C10H4N2S6 (P-1): theory against experiment

Volume. Measurements give 14.64 Å³/atom (295 K, diffraction). Calculations give 13.81 Å³/atom with r²SCAN+rVV10.